DFT results

According to optB88-vdW, niobium zirconium nitride (Nb<sub>3</sub>ZrN<sub>4</sub>) (No. 187) has a V/N of 11.1 A^3/atom.
According to PBEsol, Sr2NH (R-3m) (remark: without LO-TO splitting) has a highest Γ-point phonon frequency of 698 cm-1.
According to PBE, Nb<sub>4</sub>Al<sub>2</sub>CN (No. 164) has an electronic DOS in a window of about ±0.2 eV centered on the Fermi energy of 0.414 states/eV per atom.
At the r²SCAN level, hexagonal close-packed Lu (+3% biaxial strain in (0001), no Poisson relaxation) shows a wavenumber of the lowest-lying optical phonon at the Brillouin zone centre (negative if imaginary) of 69.07 cm-1, a basal-plane resistivity due to electron-phonon scattering at 300 K of 67.35 micro-ohm cm, a c-axis ρ<sub>e</sub>-ph at 300 K of 30.89 micro-ohm cm, a λ<sub>e</sub>-ph of 0.565 and a mean free path l<sub>e</sub> of conduction electrons at 300 K of 2.555 nm. In experiments on unstrained Lu (P63/mmc), the resistivity is 76.6 μΩ cm (in the basal plane, 295 K, handbook value), the resistivity is 34.7 μΩ cm (single crystal, along c, 298 K) and the electron–phonon coupling constant is 0.31.
At the PET-OMAD-S (machine-learned potential) level, RbO<sub>3</sub>I (No. 160) shows a C44 of 16.71 GPa, a Γ-point frequency of the computational cell's topmost phonon branch of 717.4 cm-1, a VRH Poisson's ratio of 0.209, a longitudinal sound velocity v<sub>l</sub> (polycrystalline) of 3.162 km s⁻¹, a shear sound speed (polycrystalline) of 1.918 km s⁻¹ and a θ<sub>D</sub> from elastic constants of 241.7 K.
At the SCAN level, delafossite AgInO2 (R-3m) (at 16 GPa) shows a V/N of 13.2 A^3/atom. In the lab, AgInO2 (R-3m) at ambient pressure shows a volume of 14.63 Å³/atom (diffraction).
According to PBEsol, RuO2 (P42/mnm) has an electronic DOS in a window of about ±0.2 eV centered on the Fermi energy of 0.564 states/eV per atom, a direction-averaged Drude plasma frequency of 3.637 eV, an in-plane Drude plasma frequency of 3.613 eV, a free-carrier plasma energy in the c direction of 3.685 eV, a direction-averaged ρλ of 11.68 10⁻¹⁶ Ω m² and an in-plane ρλ product of 12.14 10⁻¹⁶ Ω m². As measured, RuO2 (P42/mnm) has a plasma energy of 5.22 eV (Drude term of Drude-Lorentz fit, bulk) and a plasma energy of 3.16 eV (in the basal plane, for light polarised along a, at 10 K and at room temperature, from optical reflectivity, on a single crystal).
According to PET-OMAD-S (machine-learned potential), intermetallic NiAl<sub>3</sub> (No. 187) has a V/N of 14.2 A^3/atom.